DFT results

Compound, Symmetry, Method, Result, lab value
anatase hafnia, -, DFT (r2SCAN), shear modulus μ 49 GPa; Young's modulus 136 GPa, "HfO2 (P21/c): shear modulus 109.2 GPa (powder, sonic resonance at room temperature); HfO2 (monoclinic, P21/c): Young's modulus 240 GPa (298 K)"
(100) Na2ZnTiS4 surface, I-4, DFT (r2SCAN), E_surf 0.38 J/m^2, -